Calculations on a sheet of MoSSe with DFT (PBE) (remark: doubtful) yield a work function of 5.03 eV. Calculations on Ti2PdNiSi4 (Pm) with DFT (PBEsol) yield a lattice constant a of 5.115 Å, a lattice constant b of 3.693 Å, a lattice constant c of 5.983 Å, a density of 5.485 g/cm³, a mean distance to the nearest neighbour of 2.396 Å and a β of the conventional cell of 91.50 °. With PBE+D3(BJ), we obtain for tetragonal ZnHgI<sub>4</sub> (P-4m2) ([100] axis strained uniaxially by -0.8%) an energy relative to the unstrained cell of 0.239 meV/atom and a uniaxial stress, positive in tension of -0.254 GPa. Calculations on cubic In<sub>3</sub>GaP<sub>4</sub> (P-43m) with DFT (PBEsol) yield a hole mass (harmonic mean over directions) of 0.146 m_e. Calculations on TiSn3S3Se5 (P3m1) (+0.5% biaxial strain in the (0001) plane) with PBE+D3(BJ) (remark: doubtful: the gap is so narrow that the bands may be inverted) yield a hole mass (harmonic mean over directions) of 0.819 m_e. Calculations on tetragonal Sn<sub>2</sub>CdO<sub>3</sub> (P4/nmm) with DFT-LDA yield a theoretical band gap of 0.00 eV. Calculations on rhombohedral LuAl<sub>3</sub>O<sub>6</sub> (R3) with DFT (PBE) (remark: doubtful) yield a hole mass (harmonic mean over directions) of 2.286 m_e. With rigid-ion Morse (force field), we obtain for monoclinic ZrSiGeO<sub>6</sub> (P2) (remark: without LO-TO splitting) a highest zone-center phonon frequency of 1073 cm⁻¹. With GFN1-xTB (tight binding), we obtain for hexagonal titanium(IV) carbide (TiC) (P6<sub>3</sub>/mmc) a volume of 11.6 Å³ per atom. As measured, TiC (Fm-3m) has a volume of 10.13 Å³/atom (diffraction). Calculations on tetragonal ZrAgGe (I4/mmm) (+1% axial strain along [110] at fixed cross-section) with DFT (PBEsol) yield a mean distance to the nearest neighbour of 2.724 Å, a shortest distance from Ge to its first shell of neighbours of 2.715 Å and a longest distance from Ge to its first shell of neighbours of 2.811 Å. Calculations on trigonal LaNdO<sub>3</sub> (P3m1) (ε<sub>biax</sub> = +1.6% in the (0001) plane, all other strains zero) with SevenNet-l3i5 (machine-learned potential) yield an energy relative to the unstrained cell of 7.933 meV/atom and a mean in-plane stress, positive in tension of 4.739 GPa. Calculations on monoclinic Sc<sub>5</sub>In<sub>2</sub>N<sub>7</sub> (C2/m) (C2/m configuration, 38% heteroatomic pairs) with DFT (PBE) yield a lowest optical phonon at the zone centre (negative if imaginary) of 108.8 cm⁻¹. Calculations on monoclinic SnGe<sub>6</sub>Pb (Pm) ((100) plane strained biaxially by -1%) with GFN1-xTB (tight binding) yield an energy relative to the unstrained cell of 1.610 meV/atom and a mean in-plane stress, positive in tension of -1.012 GPa. With DFT (r2SCAN), we obtain for tetragonal LiAuPbN<sub>2</sub> (P-4m2) a volume of 15.1 Å³ per atom. Calculations on orthorhombic TaNb<sub>2</sub>C<sub>3</sub> (Immm) with DFT (r2SCAN) yield a volume of 11.2 Å³ per atom. With DFT (PBE), we obtain for tetragonal InGaN<sub>2</sub> (P-4m2) an elastic Debye temperature of 463.4 K.